Calculated properties

* SrNi2Ge2 [I4/mmm], (100) surface, 12.4 Å film: PBE vacuum work function 3.5 eV
* CuAu-ordered GaP0.5As0.5 [No. 115]: PBE0@PBE computed maximum gap around the Fermi energy 2.489 eV, computed energy gap between occupied and unoccupied states 2.489 eV; vs experiment: GaP0.5As0.5 (alloy, F-43m): band gap = 2.0 eV (300 K)
* Zn2InAl3O8 (zinc indium aluminum oxide) [No. 1], neutral V_Al center (site 1 of 3), 28 atoms per supercell, pure elements as reference: PBE ΔE_f 11.0 eV
* Na2LiGa3S3Se3 [No. 157]: rSCAN (remark: doubtful: it includes the strain energy of another functional's geometry) ΔH_f -0.9 eV/atom